Formula; Space group; System; observed; Theory; Cell volume per atom [Å^3/atom]
wurtzite SiC; -; pressure: 20 GPa; SiC (P63mc) at ambient pressure: volume = 10.34 Å³/atom (diffraction); PET-MAD-S 1.6 (machine-learned potential); 9.5
Zn2STe; No. 156; -; -; PET-OMat-S (machine-learned potential); 24.8
rock-salt NaBr; Fm-3m; -; volume = 26.64 Å³/atom (diffraction); PBEsol; 26.0
CaMg2P2; P-3m1; -; -; PBEsol; 21.2
SrPbMo2O8; No. 82; -; -; PET-OMAD-S (machine-learned potential); 14.5
Pt2Si; I4/mmm; at 3 GPa; Pt2Si (I4/mmm) at ambient pressure: volume = 15.49 Å³/atom (diffraction); PBE; 15.7
rutile SnO2; P42/mnm; started as Pnnm; volume = 11.91 Å³/atom (diffraction); rigid-ion Morse (force field); 12.0
bcc V; -; -; volume = 13.72 Å³/atom (diffraction); r2SCAN; 13.3
t-ZrO2; -; under uniaxial strain of +3% in the [110] direction; unstrained ZrO2 (P42/nmc): volume = 11.13 Å³/atom (diffraction); PBEsol; 11.3
cubic KTaO3; -; -; volume = 12.69 Å³/atom (298 K, diffraction); PBEsol; 12.7
Ag; Fm-3m; -; volume = 16.87 Å³/atom (diffraction); PBE; 17.8
NaNO2; Imm2; -; volume = 13.00 Å³/atom (30 K, diffraction); MACE-MPA-0 (machine-learned potential); 14.0
B11 TiAg; -; -; TiAg (P4/mmm): volume = 17.17 Å³/atom (diffraction); PET-OMAD-S (machine-learned potential); 16.5
TaTiC2; No. 123; -; -; PBEsol; 10.5
carobbiite (KF); -; -; volume = 19.11 Å³/atom (diffraction); LDA; 17.3
Al2PAs; I-42d; -; -; PBEsol; 21.6
InGaAlAs3; No. 44; -; -; PET-OMAD-S (machine-learned potential); 24.5
LiIrAl2; Fm-3m; -; volume = 13.54 Å³/atom (diffraction); BLYP; 14.5
β-Sn; -; -; volume = 27.05 Å³/atom (diffraction); LDA; 26.6
antifluorite K2S; -; -; volume = 33.65 Å³/atom (diffraction); PBEsol; 32.6
rock-salt LiCl; No. 225; -; volume = 17.00 Å³/atom (diffraction); PBEsol; 16.2
Al; -; -; volume = 16.60 Å³/atom (diffraction); PBEsol; 16.2
InP; -; under uniaxial strain of +1% in the [111] direction; unstrained InP (F-43m): volume = 25.27 Å³/atom (diffraction); Vashishta (force field); 25.4
LaAl6; No. 221; -; -; LDA; 30.0